| crystal | symmetry | system | method | remark | result | lab value |
|---|---|---|---|---|---|---|
| Mg-Ta-Ir compound MgTaIr2 | I4/mmm, tetragonal | - | r2SCAN+SOC | - | volume 15 Å³ per atom | - |
| WN2 | Fd-3m | +2.4% biaxial strain in the (001) plane | DFT-PBEsol | - | lowest optical phonon at the zone centre (negative if imaginary) 105.6 cm⁻¹; mean lattice thermal conductivity at 300 K 6.799 W/(m K); lattice thermal conductivity across the c axis at 300 K 7.162 W/(m K); lattice thermal conductivity along the c axis at 300 K 6.072 W/(m K); mean lattice thermal conductivity at 300 K with a single isotope of each element 6.812 W/(m K) | - |
| Au-In compound AuIn2 | Fm-3m, cubic | - | MS2 | - | volume 23 Å³ per atom | volume = 22.91 Å³/atom (diffraction) |
| molybdenum phosphide (Mo2P3) | P-6m2, hexagonal | - | DFT (LDA) | - | density of states within about 0.2 eV of the Fermi level 0.233 states/eV per atom | - |
| cesium tin gallium fluoride (CsSnGaF6) | P1, triclinic | uniaxially strained by -1.2% along [001] | PET-MAD-S 1.6+D3(BJ) (machine-learned potential) | - | volume 18 Å³ per atom | - |
| V-Pd compound VPd3 | R-3m, rhombohedral | - | LAK | - | density of states within about 0.4 eV of the Fermi level 1.092 states/eV per atom; spin polarisation near the Fermi level 68.55 %; largest spin moment on one atom 1.765 μB | - |
| KAgPbF6 | P312 | - | r2SCAN+SOC | - | energy of formation -2.1 eV per atom | - |
| Al3Ga4P3Sb4 | R3m, rhombohedral | - | r2SCAN+D3(BJ) | - | volume 25 Å³ per atom | - |
| MnPd2In | Fm-3m | at 5 GPa | rMS-RPBEl | - | volume 16 Å³ per atom | - |
| calcium indium gallium phosphide (Ca2InGaP2) | P4mm, tetragonal | pressure: 3 GPa | SevenNet-0 (machine-learned potential) | without LO-TO splitting | top optical phonon 363 cm⁻¹ | - |
| gamma-silicon nitride | - | - | PET-OMAD-S (machine-learned potential) | - | volume 8 Å³ per atom | Si3N4 (P63/m): volume = 10.40 Å³/atom (295 K, diffraction) |
| barium strontium nickel oxide (BaSr2NiO4) | C2/c, monoclinic | pressure: 2.5 GPa | DFT-HSE06 | - | lowest optical phonon at the zone centre (negative if imaginary) -526.9 cm⁻¹ | - |